Task: estimate the r²SCAN result for Cu2PbSeTe2 (Cmc21).
Answer: density of states within about 0.4 eV of the Fermi level 0.642 states/eV per atom

Q: What does WC give for CuPtW (P4/nmm)?
A: The density of states within about 0.2 eV of the Fermi level is 0.452 states/eV per atom.

Task: estimate the AM05 result for Pt5Hf (Cmmm).
Answer: density of states within about 0.2 eV of the Fermi level 0.720 states/eV per atom

Task: estimate the SG4 result for AlScSi (I4/mmm) (on the lattice of ScAlGe).
Answer: density of states within about 0.2 eV of the Fermi level 0.440 states/eV per atom

Q: What does r²SCAN give for RuV3 (Pm-3n)?
A: The Poisson's ratio (Hill average) is 0.332, the longitudinal speed of sound in a polycrystal is 6.772 km/s, the transverse speed of sound in a polycrystal is 3.395 km/s and the elastic Debye temperature is 477.4 K.

Task: estimate the GGA-PBEsol result for Mg4PAsI2 (P2/m).
Answer: mean distance from Mg to its 3 nearest neighbours 2.615 Å

Q: What does SG4 give for CoIrV (P63/mmc) (-0.75% biaxial strain in the (0001) plane)?
A: The density of states within about 0.2 eV of the Fermi level is 0.720 states/eV per atom, the energy relative to the unstrained cell is 3.030 meV/atom and the mean in-plane stress, positive in tension is -5.215 GPa.

Task: estimate the r2SCAN+D3(BJ)-ATM result for Ba3Br5Cl (Amm2).
Answer: highest zone-centre vibration of the computed cell 148.4 cm⁻¹ and energy of mixing from BaBr2 and BaCl2 in the P-62m structure 21.31 meV/atom

Task: estimate the MACE-MPA-0 (machine-learned potential) result for CsNO3 (R3m) (remark: without LO-TO splitting).
Answer: highest zone-center phonon 1311 cm⁻¹

Task: estimate the MACE-MPA-0 (machine-learned potential) result for SnCdCu2SSe3 (Cm) (+1% uniaxial strain along [010]).
Answer: lowest optical phonon at the zone centre (negative if imaginary) 50.46 cm⁻¹

Q: What does r²SCAN give for Ba3SrZn2As2Sb2 (Pm)?
A: The volume is 34.4 Å³ per atom.

Task: estimate the GGA-PBEsol result for SrAl2C2 (P-3m1) (-0.5% biaxial strain in the (0001) plane).
Answer: lowest optical phonon at the zone centre (negative if imaginary) 143.4 cm⁻¹, mean lattice thermal conductivity at 300 K 20.49 W/(m K), lattice thermal conductivity across the c axis at 300 K 24.00 W/(m K), lattice thermal conductivity along the c axis at 300 K 13.47 W/(m K) and mean lattice thermal conductivity at 300 K with a single isotope of each element 20.65 W/(m K)

Task: estimate the r²SCAN result for rhodium metal (P63/mmc).
Answer: volume 13.7 Å³ per atom
Experiment gives Rh (Fm-3m) a volume of 13.75 Å³/atom (diffraction).

Q: What does HISS give for Ga3InNSb3 (P3m1)?
A: The density of states within about 0.2 eV of the Fermi level is 0.100 states/eV per atom.

Q: What does PET-OMat-S (machine-learned potential) give for PtIrLa (P-6m2)?
A: The volume is 22.8 Å³ per atom.

Q: What does EAM (force field) give for Al3Ni5 (Cmmm) (-1% biaxial strain in the (100) plane)?
A: The volume is 11.1 Å³ per atom.

Q: What does HSE06 give for Bi2Ag2RbCs3 (Pm)?
A: The lowest optical phonon at the zone centre (negative if imaginary) is 30.60 cm⁻¹.

Task: estimate the r²SCAN result for ZrMgSiO5 (Cc).
Answer: formation energy -3.24 eV per atom

Task: estimate the HSE06 result for CdPbS2 (Pmn21) (at 1 GPa).
Answer: volume 23.6 Å³ per atom

Task: estimate the EAM (force field) result for B2 AuMg (Pm-3m) (+1.5% biaxial strain in the (001) plane).
Answer: volume 19.0 Å³ per atom
Measurements on unstrained AuMg (Pm-3m) find a volume of 17.31 Å³/atom (diffraction).

Task: estimate the GGA-PBEsol result for gallium(III) nitride (P42/mnm) (at 8 GPa) (remark: without LO-TO splitting).
Answer: highest zone-center phonon 767 cm⁻¹
In experiments on GaN (F-43m) at ambient pressure, the highest zone-centre phonon is 552 cm⁻¹.

Q: What does r²SCAN give for AgAlTe2 (I-42d)?
A: The calculated band gap is 1.69 eV.
Experimentally, AgAlTe2 (I-42d) has a band gap of 2.27 eV (chalcopyrite, direct).

Q: What does MACE-MPA-0 (machine-learned potential) give for Ag2Ti2C (R-3m)?
A: The lowest optical phonon at the zone centre (negative if imaginary) is 60.19 cm⁻¹.

Task: estimate the GGA-PBEsol result for Ni4MnEr (F-43m).
Answer: formation energy -0.22 eV per atom

Task: estimate the GGA-PBEsol result for indium monoxide (I4/mmm).
Answer: calculated band gap 0.59 eV

Q: What does WC give for Ba4SeSH4 (Cmmm) (remark: doubtful: it includes the strain energy of another functional's geometry)?
A: The energy of mixing from Ba2SeH2 and Ba2SH2 in the I4/mmm structure is 3.796 meV/atom.

Task: estimate the MS2 result for Zn3Hf (P63/mmc).
Answer: density of states within about 0.2 eV of the Fermi level 0.410 states/eV per atom

Q: What does GGA-PBEsol give for B6Sb5P (P31m) (+3% shear strain between [11-20] and [0001]) (remark: doubtful)?
A: The static dielectric constant is 11.8.

Task: estimate the LDA result for ilmenite CdSnO3 (R-3) (+1.5% uniaxial strain along [11-20], other dimensions held).
Answer: calculated band gap 0.86 eV
In the lab, unstrained CdSnO3 (ilmenite, R-3) shows a band gap of 3.07 eV.

Q: What does r2SCAN+SOC give for GaAuLa4 (P4/mmm)?
A: The volume is 29.5 Å³ per atom.

Q: What does GFN1-xTB (tight binding) give for ordered Ge0.125Si0.875 (P-4m2) (+1.5% biaxial strain in the (001) plane)?
A: The energy relative to the unstrained cell is 3.862 meV/atom and the mean in-plane stress, positive in tension is 1.814 GPa.

Q: What does HSE06 give for MoMgSrRaO6 (F-43m) (on the lattice of BaSrMgMoO6)?
A: The calculated band gap is 3.59 eV.